First-principles data

Experimentally, Cs2Hg6S7 (P42nm) has a volume of 27.62 Å³/atom (215 K, diffraction). According to r2SCAN+D3, Cs2Hg6S7 in P42nm has a mean atomic volume of 27.4 Å³ per atom. Measurements on GeS2 (P21/c) find a volume of 25.78 Å³/atom (diffraction). According to PBEsol, beta-GeS2 in P21/c has a mean atomic volume of 26.9 Å³ per atom. When Fe2MnSi (Fm-3m) is measured, the volume is 10.92 Å³/atom (diffraction). At the RPBE level, L21 Fe2MnSi shows a mean atomic volume of 11.2 Å³ per atom. According to BLYP, CeNiC2 in Amm2 has a mean atomic volume of 13.9 Å³ per atom. Experimentally, K2Cd(CN)4 (Fd-3m) has a volume of 24.06 Å³/atom (diffraction). According to PBE0, cyanospinel K2Cd(CN)4 has a mean atomic volume of 24.8 Å³ per atom. According to HSE06+D3, Zr2SnC MAX phase has a mean atomic volume of 17.1 Å³ per atom. When Ru2Si3 (Pbcn) is measured, the volume is 13.45 Å³/atom (diffraction). According to LDA, orthorhombic Ru2Si3 has a mean atomic volume of 13.4 Å³ per atom. At the B3LYP level, KB6 in Pm-3m shows a mean atomic volume of 10.7 Å³ per atom. When BiSBr (Pnma) is measured, the volume is 26.00 Å³/atom (diffraction). According to r2SCAN+rVV10, demicheleite-(Br) (BiSBr) in Pnma has a mean atomic volume of 27.4 Å³ per atom. Measurements on SmFeO3 (Pnma) find a volume of 11.63 Å³/atom (diffraction). At the r2SCAN0 level, orthorhombic perovskite SmFeO3 shows a mean atomic volume of 11.5 Å³ per atom. When MgMoO4 (C2/m) is measured, the volume is 13.23 Å³/atom (293 K, diffraction). At the r2SCAN+rVV10 level, β-MgMoO4 in C2/m shows a mean atomic volume of 13.2 Å³ per atom. Experiment gives PbTaSe2 (P-6m2) a volume of 23.96 Å³/atom (diffraction). According to HSE06, PbTaSe2 in P-6m2 has a mean atomic volume of 24.2 Å³ per atom. Experimentally, CsGdHgSe3 (Cmcm) has a volume of 31.44 Å³/atom (153 K, diffraction). According to revPBE+D3, CsGdHgSe3 in Cmcm has a mean atomic volume of 30.9 Å³ per atom. According to BLYP, BiTeI in P3m1 (remark: it relaxed far from the starting structure) has a mean atomic volume of 70.0 Å³ per atom. According to r2SCANh, FeB-type YPt in Pnma has a mean atomic volume of 22.0 Å³ per atom. In the lab, Ni2VGa (Fm-3m) shows a volume of 12.23 Å³/atom (diffraction). At the B3LYP level, Heusler Ni2VGa shows a mean atomic volume of 12.3 Å³ per atom. Measurements on MoBr3 (Pmmn) find a volume of 28.70 Å³/atom (298 K, diffraction). According to HSEsol, MoBr3 in Pmmn has a mean atomic volume of 31.1 Å³ per atom. Experiment gives CaTa4O11 (P6322) a volume of 12.81 Å³/atom (diffraction). At the B3LYP level, calciotantite (CaTa4O11) shows a mean atomic volume of 13.1 Å³ per atom. According to r²SCAN, Ru2MnGe in Fm-3m has a mean atomic volume of 13.4 Å³ per atom. Experiment gives KYbSiS4 (P21) a volume of 24.10 Å³/atom (298 K, diffraction). According to revPBE, KYbSiS4 in P21 has a mean atomic volume of 27.1 Å³ per atom. In experiments on GdVO4 (I41/amd), the volume is 13.63 Å³/atom (diffraction). At the r²SCAN level, zircon-type GdVO4 shows a mean atomic volume of 13.8 Å³ per atom. Experimentally, Yb (P63/mmc) has a volume of 41.63 Å³/atom (diffraction). At the r2SCAN+D4 level, Yb in Fm-3m shows a mean atomic volume of 34.7 Å³ per atom. When HfCo (Pm-3m) is measured, the volume is 15.84 Å³/atom (diffraction). At the BLYP level, CsCl-type HfCo shows a mean atomic volume of 16.4 Å³ per atom. In the lab, KV4O10 (Cmcm) shows a volume of 13.26 Å³/atom (diffraction). According to BLYP, KV4O10 in Cmcm (remark: it relaxed far from the starting structure) has a mean atomic volume of 21.1 Å³ per atom. Experimentally, HgIn2Te4 (I-4) has a volume of 33.81 Å³/atom (diffraction). At the PBEsol level, defect chalcopyrite HgIn2Te4 in I-4 shows a mean atomic volume of 34.4 Å³ per atom. As measured, AgGaTe2 (I-42d) has a volume of 29.51 Å³/atom (diffraction). At the B3LYP level, chalcopyrite AgGaTe2 shows a mean atomic volume of 32.7 Å³ per atom. Experimentally, Ba3Tb2P4S16 (Pbcn) has a volume of 24.74 Å³/atom (293 K, diffraction). At the HSE06+D3 level, Ba3Tb2P4S16 in Pbcn shows a mean atomic volume of 23.8 Å³ per atom. In the lab, Ba4B11O20F (Cmc21) shows a volume of 12.04 Å³/atom (296 K, diffraction). At the r²SCAN level, Ba4B11O20F in Cmc21 shows a mean atomic volume of 12.1 Å³ per atom. At the rVV10 level, cubic vacancy-ordered double perovskite Rb2TeI6 shows a mean atomic volume of 43.9 Å³ per atom. Experiment gives Ba4Ge3S9Cl2 (P63) a volume of 27.96 Å³/atom (293 K, diffraction). According to r2SCAN+D3, Ba4Ge3S9Cl2 in P63 has a mean atomic volume of 27.9 Å³ per atom. Measurements on SnSe (Fm-3m) find a volume of 27.27 Å³/atom (diffraction). According to MACE-MPA-0 (a learned potential that was trained on PBE), at its own relaxed structure and not DFT's, orthorhombic SnSe in Pnma has a mean atomic volume of 28.8 Å³ per atom. In the lab, LaNbO4 (C2/c) shows a volume of 13.95 Å³/atom (diffraction). According to r2SCAN+D4, fergusonite LaNbO4 in C2/c has a mean atomic volume of 13.9 Å³ per atom.